Calculated properties

compound; space group; case; method; remark; calculated electronic band gap [eV]; experiment
Ba2CaWO6; Fm-3m; -; HSE06@PBE; -; 4.61; Ba2CaWO6 (I4/m): optical gap = 3.6 eV (at room temperature, from the onset of optical absorption)
ordered AlP0.25As0.75; Pmm2, orthorhombic; +1% biaxial strain in the (001) plane; HSE06@PBE; -; 1.99; -
ordered Ti0.5Zr0.5N; P4/mmm, tetragonal; -; PBEsol+SOC; -; 0.00; -
SiC3; P-4m2, tetragonal; -; GW (G₀W₀@PBE); -; 2.22; -
ordered AlTe0.5Se0.25S0.25; Pm, monoclinic; +0.5% biaxial strain in the (100) plane; TASK; -; 2.44; -
SnCu2S3; Cm, monoclinic; Imm2 order; HSE06; -; 0.52; -
alpha-Li3Sb; -; -; GW (G₀W₀@PBE); -; 1.14; band gap = 1.0 eV (hexagonal, n-type)
MgZn3O4; P3m1; +1% biaxial strain in the (11-20) plane; SCAN; -; 1.54; MgZn3O4 (alloy, P63mc): band gap = 3.83 eV (film, optical absorption)
rhombohedral GeTe; -; +3% biaxial strain in the (0001) plane; GW (G₀W₀@PBE); -; 0.41; unstrained GeTe (distorted rock salt, R3m): band gap = 0.6 eV
Fe2LaGe2; I4/mmm, tetragonal; on the lattice of LaFe2Si2; PBEsol; -; 0.00; unstrained Fe2LaGe2 (I4/mmm): band gap = 0 eV (a metal, no gap)
Ge3PbC4; P3m1, trigonal; -; rev-vdW-DF2; -; 0.00; -
Ga5Al3N8; Cm; -2.4% biaxial strain in the (001) plane; HSE06@PBE; -; 3.97; -
ZrMo2N3; P-3m1, trigonal; +2% biaxial strain in the (0001) plane; PBE; -; 0.00; -
Zn5MgTe6; Pmm2, orthorhombic; -; r²SCAN; -; 2.01; -
SiO2; I41/amd; +3% biaxial strain in the (100) plane; HSE06@PBE; -; 7.53; unstrained SiO2 (phase not stated): band gap = 8.8 eV
Al2GaAs3; Imm2, orthorhombic; -; optB88-vdW; -; 1.17; -
Ti3NbCo8; R3m; +3% biaxial strain in the (11-20) plane; vdW-DF; -; 0.00; -
GaNaK2As2; Ibam, orthorhombic; -; PBE0@PBE; -; 2.29; -
Ta2O5; Pmmn; -; PBEsol; -; 2.10; Ta2O5 (Amm2): band gap = 4.0 eV (powder, diffuse reflectance)
Ti2HfSiO8; Pm, monoclinic; -1.5% uniaxial strain along [010]; r²SCAN; -; 2.14; -
ordered In0.375Ga0.625N; Pm, monoclinic; +1.5% biaxial strain in the (001) plane; HSE06@PBE; -; 1.79; -
Ag2CaGeO4; I-42m, tetragonal; -; LDA; -; 0.35; -
antiperovskite InTi3C; Pm-3m, cubic; -; rSCAN; -; 0.00; -
TaGaK4Cl12; R-3m, rhombohedral; -; HSE06@PBE; -; 2.98; -
In4Al2P3Sb3; Cm; -; PBEsol; -; 0.00; -
WMo3Se8; Pmm2; +0.75% uniaxial strain along [100]; GFN1-xTB (tight binding); doubtful: it relaxed to a cell whose proportions differ from the given one's by over 8%; 1.06; -
zinc-blende BiGa; F-43m, cubic; +1.6% uniaxial strain along [001]; r²SCAN; -; 0.00; -
NbKO3; Pm-3m, cubic; -1% biaxial strain in the (001) plane; GW (G₀W₀@LDA); -; 2.63; -
In6As5N; P31m; -1.2% biaxial strain in the (0001) plane; HSE06; -; 0.00; -
InAsS4; -; sheet, +4% biaxial strain in its plane; PBE; -; 0.00; -
ordered Si0.5Ge0.5; P-6m2, hexagonal; -2% uniaxial strain along [11-20]; HSE06; -; 0.75; Si0.5Ge0.5 (alloy, amorphous): optical gap = 1.43 eV (film, hydrogenated a-Si,Ge:H, about 50 at.% Ge, magnetron sputtered, Tauc plot)
YCl3; -; 2D sheet; rSCAN; -; 5.68; -